Calculated properties

Calculations on Cs2KSb (space group F-43m) with r²SCAN+rVV10, from the elastic constants yield a compressional wave speed in the polycrystal of 2.46 km s⁻¹, a polycrystalline transverse sound velocity of 1.37 km s⁻¹ and an elastic Debye temperature of 127 K.
With PBE, we obtain for tetragonal TbCo2B2 (space group I4/mmm, no. 139) (remark: 4f moments left out) a magnetization M of 0.00 μB/atom.
With r²SCAN+U, we obtain for rhombohedral manganese sesquioxide (space group R3) a formation energy of -1.95 eV/atom. Measurements on Mn2O3 (bixbyite, Ia-3) find a formation enthalpy of -959 kJ/mol (298 K).
With the learned potential PET-MAD, at its own relaxed structure and not DFT's, we obtain for monoclinic CaNb$_{2}$N$_{4}$ (calcium niobium nitride) (space group P2/c) a MLIP-relaxed volume of 13.97 Å3/atom, a MLIP formation energy of the MLIP-relaxed structure of -1.186 eV/atom and an energy above hull after MLIP-only relaxation of 35 meV atom⁻¹.
Calculations on hexagonal Ga$_{3}$InO$_{3}$N$_{2}$ (space group P6$_{3}$mc) with r2SCAN yield a crystal density of 6.41 g cm⁻³, a signed distance to the hull of all other phases (positive above) of 37 meV atom⁻¹ and an atomization energy per atom of 4.57 eV/atom.
With PBE force theorem, we obtain for rhombohedral CrVF$_{6}$ (chromium vanadium fluoride) (space group R-3) (transition: Curie) a paramagnetic Curie temperature θ$_{p}$ (force theorem) of 164 K, a magnon bandwidth from the magnetic force theorem of 86 meV and a spin-wave stiffness constant (magnetic force theorem) of 71 meV Å².
Calculations on Pb3SnTe4 (space group P4/mmm) with r2SCAN yield a cell volume per atom of 34.3 Å3/atom.
Calculations on CuAu2TaSe4 (space group P-42m) with r²SCAN+D4 yield a cell volume per atom of 25.6 Å3/atom.
Calculations on trigonal Bi$_{4}$GeTe$_{7}$ (space group P-3m1) with optB86b-vdW yield a cell volume per atom of 33.3 Å3/atom.
With r²SCAN+rVV10, we obtain for monoclinic KBiCdO$_{4}$ (potassium bismuth cadmium oxide) (space group P2/m) (no spin) a formation energy of -1.21 eV/atom.
Calculations on MnFeS2 (space group I-42d) with r2SCAN yield a magnetization M of 0.25 μB/atom.
Calculations on tetragonal InCuGeSe$_{4}$ (space group I-4) with r²SCAN+rVV10 yield a cell volume per atom of 25.1 Å3/atom.
With r²SCAN+U, we obtain for VMoCl6 (space group R-3) a largest site-resolved magnetic moment of 2.18 μ_B, a saturation magnetization of 0.33 T and an energy advantage of parallel spin alignment over the best alternative arrangement of 7.9 meV per magnetic atom.
With r2SCAN, we obtain for hexagonal intermetallic LuPdPb (space group P-62m) a formation energy of -0.73 eV/atom.
With r2SCAN, we obtain for orthorhombic BST50 (space group C222$_{1}$) a calculated lowest direct bandgap of 2.70 eV. Measurements on BaSrTi2O6 (alloy, Pm-3m) find a smallest direct gap of 3.96 eV (film, optical transmittance).
Calculations on trigonal ScNaP$_{2}$Se$_{6}$ (space group P-31c) (gap: G0W0, wavelength: 365, thickness: 500) with r²SCAN with independent particles and G0W0's gap, where absorption reaches 1 per μm yield a threshold energy hν for an absorption coefficient of 1 per micron of 3.61 eV.
Calculations on SrCa2SnO (space group P4/mmm) with r2SCAN yield a B$_{0}$ of 56 GPa.
Calculations on tetragonal CoMnS$_{2}$ (cobalt manganese sulfide) (space group I-42d) with r²SCAN+rVV10 yield a conduction band edge spin splitting of 0.56 eV.
With r²SCAN+U+rVV10, we obtain for orthorhombic KNiBr$_{3}$ (potassium nickel bromide) (space group Pnma) a calculated lowest direct bandgap of 2.51 eV.
With r²SCAN+rVV10, we obtain for trigonal molybdenum(VI) oxide (space group P31m) a magnetization M of 0.00 μB/atom.
With r2SCAN, we obtain for tetragonal Cu$_{5}$ZnO$_{8}$ (copper zinc oxide) (space group I-4m2) a cell volume per atom of 10.0 Å3/atom.
Calculations on EuHfO3 (space group Imma) with r2SCAN yield a formation energy of -3.61 eV/atom.
Calculations on orthorhombic iron(II) molybdate (space group Cmcm) with r²SCAN+U yield a magnetization M of 0.00 μB/atom.
With r²SCAN+U+rVV10, we obtain for monoclinic CrTiCl$_{4}$ (chromium titanium chloride) (space group C2/c) a largest site-resolved magnetic moment of 3.44 μ_B, a saturation magnetization of 0.00 T and an energy advantage of parallel spin alignment over the best alternative arrangement of -31 meV per magnetic atom.